DFT results

hexagonal NbC in P-6m2; PBE+SOC; volume 11.6 Å^3/atom [observed: NbC (Fm-3m): volume = 11.16 Å³/atom (diffraction)]
Cs2AgBiCl6 double perovskite in Fm-3m, -3.6% equibiaxial strain in (111); DFT-LDA; conduction-band effective mass 0.37 m₀
cubic RbKRhF6 in F-43m; DFT (PBE); total magnetic moment per atom 0.11 μB/atom
tetragonal Ba2ZrPbO6 in P4/mmm; DFT (PBE) (remark: doubtful); directional harmonic mean hole mass ⟨1/mh*⟩⁻¹ 1.436 m₀